Simulation summary

ordered Si0.5Ge0.5 (Imm2); PBE; cell volume per atom: 23.4 A^3/atom
intermetallic PbSn9 (C2), under an applied pressure of 1 GPa; PBE+D3(BJ); cell volume per atom: 27.9 A^3/atom
tin cadmium telluride SnCdTe2 (R-3m); PBEsol; cell volume per atom: 28.9 A^3/atom
intermetallic PtNi3 (P2/m); MEAM (force field) (remark: doubtful: it relaxed to a cell whose proportions differ from the given one's by over 8%); cell volume per atom: 12.4 A^3/atom
La2NiSiS6 (P4/mmm); r2SCAN; cell volume per atom: 19.2 A^3/atom
zinc blende Sn0.5Ge0.5; PBE; cell volume per atom: 29.9 A^3/atom
zirconium copper selenide Zr2CuSe4 (Fd-3m), ε_biax = +1% in the (110) plane; PBEsol; cell volume per atom: 22.6 A^3/atom
ordered W0.5Mo0.5SeTe (P-6m2), ε_biax = +2.4% in the (0001) plane; rev-vdW-DF2; cell volume per atom: 23.7 A^3/atom
Cd4SnS3Te2 (I4mm); LDA; cell volume per atom: 23.0 A^3/atom
cesium potassium indium iodide Cs2KInI6 (Fm-3m), ε_biax = +2.4% in the (001) plane; PBE; cell volume per atom: 50.1 A^3/atom
Li2WO4 (Fd-3m), +1.2% biaxial strain in the (001) plane; SevenNet-l3i5 (machine-learned potential); cell volume per atom: 11.5 A^3/atom; vs experiment: unstrained Li2WO4 (C2/c): volume = 10.36 Å³/atom (diffraction)
Bi2S3 (R-3m), -1.5% biaxial strain in the (0001) plane; rev-vdW-DF2; cell volume per atom: 25.7 A^3/atom; vs experiment: unstrained Bi2S3 (Pnma): volume = 25.36 Å³/atom (diffraction)
Ta2Nb2CN3 (P4/mmm), at 8 GPa; r2SCAN; cell volume per atom: 10.6 A^3/atom
fluorite-type SiO2 (Fm-3m); PET-OMAD-S (machine-learned potential); cell volume per atom: 7.8 A^3/atom; vs experiment: SiO2 (P3221): volume = 12.56 Å³/atom (diffraction)
hexagonal ZnTe (P63mc), ε_biax = +2.4% in the (0001) plane; PET-OMat-S (machine-learned potential); cell volume per atom: 30.7 A^3/atom; vs experiment: unstrained ZnTe (P63mc): volume = 27.59 Å³/atom (diffraction)
titanium chromium nitride TiCrN2 (P4/mmm), ε_biax = +2.4% in the (110) plane; LDA; cell volume per atom: 9.1 A^3/atom
HgNSe3 (C2/m); PBE+D3(BJ); cell volume per atom: 21.5 A^3/atom
Ga3AlN4 (Pm), -1.5% biaxial strain in the (001) plane; PBE; cell volume per atom: 11.2 A^3/atom
tantalum niobium tungsten carbide Ta2Nb2WC5 (R-3m), ε_biax = +1% in the (0001) plane; PBEsol; cell volume per atom: 10.9 A^3/atom
intermetallic Au5Sn (R32), ε_biax = -1.5% in the (0001) plane; PET-OMat-S (machine-learned potential); cell volume per atom: 18.8 A^3/atom; vs experiment: unstrained Au5Sn (R32): volume = 17.88 Å³/atom (diffraction)
L12 Ni3Fe; EAM (force field); cell volume per atom: 11.1 A^3/atom; vs experiment: volume = 11.14 Å³/atom (diffraction)
cerium titanium gallium antimonide CeTi2Ga2Sb (P4mm); PBE; cell volume per atom: 21.6 A^3/atom
Nb (Fm-3m); PBE; cell volume per atom: 18.7 A^3/atom; vs experiment: Nb (Im-3m): volume = 18.56 Å³/atom (diffraction)
calcium copper iron oxide Ca3Cu2FeO6 (P4/mmm), ε_biax = +1% in the (001) plane; PET-OMat-S (machine-learned potential); cell volume per atom: 12.4 A^3/atom